Computed values

CuZn (space group R-3m) by MACE-MPA-0 (machine-learned potential) → average volume per atom 13.1 Å³ per atom; vs observed: CuZn (Pm-3m): volume = 12.77 Å³/atom (diffraction)
CuAuI2 (space group P3m1, #156) by DFT (PBE) → average volume per atom 31.3 Å³ per atom
ordered CsMgBr1.5I1.5 (space group Pm, #6) by DFT (PBEsol) → average volume per atom 36.2 Å³ per atom
Sn2CoMnO6 (space group R3, #146) by DFT (PBEsol) (remark: not the ground state) → average volume per atom 11.5 Å³ per atom
CaPd2As2 (space group I4/mmm) by PET-OMAD-S (machine-learned potential) → average volume per atom 18.6 Å³ per atom
ordered HfZn0.5Hg0.5O3 (space group R3, #146) by DFT (PBEsol) → average volume per atom 12.4 Å³ per atom
CdI2-type nickel ditelluride by SevenNet-0 (machine-learned potential) → average volume per atom 23.2 Å³ per atom; vs observed: volume = 22.94 Å³/atom (diffraction)
AlScY2O6 (space group P-6m2, #187) by DFT (PBEsol) → average volume per atom 12.5 Å³ per atom
VTi5C6 (space group C2/m, #12) by PET-OMat-S (machine-learned potential) → average volume per atom 10.0 Å³ per atom
HgMgGeSe4 (space group C2, #5) by DFT (PBE) → average volume per atom 27.6 Å³ per atom
Pb3C2Ge (space group P3m1, #156) by DFT (PBE) → average volume per atom 23.4 Å³ per atom
InGa3Sb4 (space group P-43m) by DFT (PBE) → average volume per atom 31.6 Å³ per atom
NaCl-type gallium nitride by DFT (PBE) → average volume per atom 9.8 Å³ per atom; vs observed: GaN (P63mc): volume = 11.52 Å³/atom (diffraction)
ordered NbBr2.5Cl1.5 (space group Cm, #8) by vdW-DF-cx → average volume per atom 25.7 Å³ per atom
chalcopyrite AgGaS2 (space group I-42d) by PET-MAD-S 1.6+D3(BJ) (machine-learned potential) → average volume per atom 21.2 Å³ per atom; vs observed: volume = 21.30 Å³/atom (diffraction)
rock-salt InP (space group Fm-3m) by MACE-MPA-0 (machine-learned potential) → average volume per atom 21.1 Å³ per atom; vs observed: InP (F-43m): volume = 25.41 Å³/atom (diffraction)